HSE run on orthorhombic Sr2NiO3 (space group Immm) (remark: doubtful: it includes the strain energy of another functional's geometry) finished: E_f = -2.3 eV per atom
HSE run on hexagonal LaAg2Al3 (space group P6/mmm) (remark: doubtful: it includes the strain energy of another functional's geometry) finished: E_f = -0.4 eV per atom
HSE run on orthorhombic CaAg2 (space group Imma) (remark: doubtful: it includes the strain energy of another functional's geometry) finished: E_f = -0.3 eV per atom [experimental value: formation enthalpy -72 kJ/mol (by solution calorimetry)]
SevenNet-0 (machine-learned potential) run on tetragonal CaZn2SnSi (space group I-4m2) finished: E_f = -0.2 eV per atom
optB88-vdW run on monoclinic VIr2Ni2 (space group C2/m) finished: E_f = -0.3 eV per atom
TM run on hexagonal Y3IrPd2Al3 (space group P-62m) (remark: doubtful: it includes the strain energy of another functional's geometry) finished: E_f = -0.8 eV per atom
r²SCAN run on trigonal HfZrO (space group P3m1) finished: E_f = -1.9 eV per atom
r²SCAN+rVV10 run on ZnNi2AuN (space group P4/mmm) finished: E_f = -0.1 eV per atom